Simulation summary

Within DFT (r2SCAN), Be5Se2Te3 in I-4m2 (at 6 GPa) is found to have a cell parameter a of 3.778 Å, a unit-cell edge length c of 26.51 Å, a density ρ of 5.142 g/cc, an average nearest-neighbour interatomic distance of 2.295 Å, a smallest first-neighbour distance of beryllium of 2.232 Å and a longest Be–X distance (X = first-shell neighbor) of 2.365 Å.
Within r²SCAN+rVV10, Hf2 S5 Se1 Ti1 in Cm is found to have a cell parameter a of 13.28 Å, a b-axis length of 3.585 Å, a unit-cell edge length c of 8.615 Å, a density ρ of 5.429 g/cc, an average nearest-neighbour interatomic distance of 2.497 Å and a conventional unit-cell parameter β of 106.1 °.
Within DFT (r2SCAN), Sc3C2 in C2/m is found to have a cell parameter a of 5.832 Å, a b-axis length of 3.365 Å, a unit-cell edge length c of 8.489 Å, a density ρ of 3.167 g/cc, an average nearest-neighbour interatomic distance of 2.242 Å and a mean nearest-neighbour (NN) distance of scandium for a coordination number of 3 of 2.273 Å.
Within DFT (r2SCAN), ordered Sc0.5Al0.5N in R-3m is found to have a cell parameter a of 3.040 Å, a unit-cell edge length c of 14.77 Å, a density ρ of 4.213 g/cc, an average nearest-neighbour interatomic distance of 2.116 Å, a smallest first-neighbour distance of nitrogen of 2.086 Å and a longest N–X distance (X = first-shell neighbor) of 2.205 Å.
Within DFT (r2SCAN), the La-Ag-Zn-In compound LaAgZnIn in F-43m is found to have a cell parameter a of 7.127 Å, a density ρ of 7.833 g/cc and an average nearest-neighbour interatomic distance of 3.086 Å.
Sc2AsTe in C2/m was studied in DFT (r2SCAN), where its cell parameter a equals 6.896 Å, its b-axis length equals 3.983 Å, its unit-cell edge length c equals 7.065 Å, its density ρ equals 5.293 g/cc, its average nearest-neighbour interatomic distance equals 2.777 Å and its mean nearest-neighbour (NN) distance of tellurium for a coordination number of 6 equals 2.991 Å.
As measured, Pd3In (I4/mmm) has a = 4.1, c = 7.476 Å. Within DFT (r2SCAN), TiAl3-type Pd3In in I4/mmm is found to have a cell parameter a of 4.124 Å, a unit-cell edge length c of 7.522 Å, a density ρ of 11.27 g/cc, an average nearest-neighbour interatomic distance of 2.791 Å, a smallest first-neighbour distance of indium of 2.791 Å and a longest In–X distance (X = first-shell neighbor) of 2.916 Å.
ordered Ga0.5Al0.5P in P3m1 (+2% axial strain in the [11-20] direction) was studied in DFT (r2SCAN), where its cell parameter a equals 3.853 Å, its unit-cell edge length c equals 6.326 Å, its density ρ equals 3.198 g/cc, its average nearest-neighbour interatomic distance equals 2.364 Å, its smallest first-neighbour distance of gallium equals 2.366 Å and its longest Ga–X distance (X = first-shell neighbor) equals 2.382 Å.